Calculated properties

BiPd (10$\bar{1}$0) (space group P6$_{3}$/mmc, hexagonal), t$_{film}$ = 11.1 Å by PBEsol -> surface energy γ 0.8 J/m²
Al$_{5}$W (10$\bar{1}$0) (space group P6$_{3}$22, hexagonal), t$_{film}$ = 12.8 Å by r²SCAN -> surface energy γ 2.2 J/m²
Si$_{3}$Sn (space group Fmm2, orthorhombic) by PW91 (remark: doubtful: the gap is so narrow that the bands may be crossed or inverted) -> computed band-gap energy 0.1 eV
W3MoGeSi7 (space group Pmm2), neutral Ge-on-Si antisite (site 1 of 5), 24-atom cell by PBE -> average DOS within approximately ±0.4 eV of the Fermi level 0.142 states/eV per atom
H$_{6}$InO$_{6}$Y (space group P$\bar{6}$, hexagonal) by PBEsol -> ΔE$_{f}$ -1.6 eV/atom
MgV2O6 (space group C2/m), neutral O vacancy (3-fold site), 27-atom cell by PBEsol -> cell spin magnetic moment 2 μ_B, maximum local spin moment 1.269 μ_B
rock salt SnTe (0 0 1) (space group Fm$\bar{3}$m, cubic), t$_{film}$ = 15.7 Å by revPBE -> computed E$_{g}$^dir 0.330 eV; vs expt.: bulk SnTe (rock salt, Fm-3m): band gap 0.18 eV
Mo$_{2}$NbO$_{11}$Ta (space group R3m, rhombohedral), freestanding sheet, N = 2 layers by LDA (remark: doubtful) -> electron affinity χ 6.6 eV